## Zr3InN [Cmcm]
the RPA on the volume (on r2SCAN's orbitals) results
RPA equilibrium volume: 18.26 A^3/atom

## Zr4InN2 [Cmcm]
the RPA on the volume (on r2SCAN's orbitals) results
RPA equilibrium volume: 16.35 A^3/atom

## Ti2In2N [R-3m]
the RPA on the volume (on r2SCAN's orbitals) results
RPA equilibrium volume: 16.42 A^3/atom

## B32 LiZn
the RPA on the volume (on r2SCAN's orbitals) results
RPA equilibrium volume: 14.53 A^3/atom
expt.: volume = 15.14 Å³/atom (diffraction)

## SrZn2 [Imma]
the RPA on the volume (on r2SCAN's orbitals) results
RPA equilibrium volume: 23.35 A^3/atom
expt.: volume = 24.28 Å³/atom (diffraction)

## Au1 Sb1 Te1 [C2/c, no. 15]
the RPA on the volume (on r2SCAN's orbitals) results
RPA equilibrium volume: 27.33 A^3/atom

## HfZr5N4 [C2/m]
the RPA on the volume (on r2SCAN's orbitals) results
RPA equilibrium volume: 14.29 A^3/atom

## Ca1 Ge2 Ni1 [Cmcm, no. 63]
the RPA on the volume (on r2SCAN's orbitals) results
RPA equilibrium volume: 18.14 A^3/atom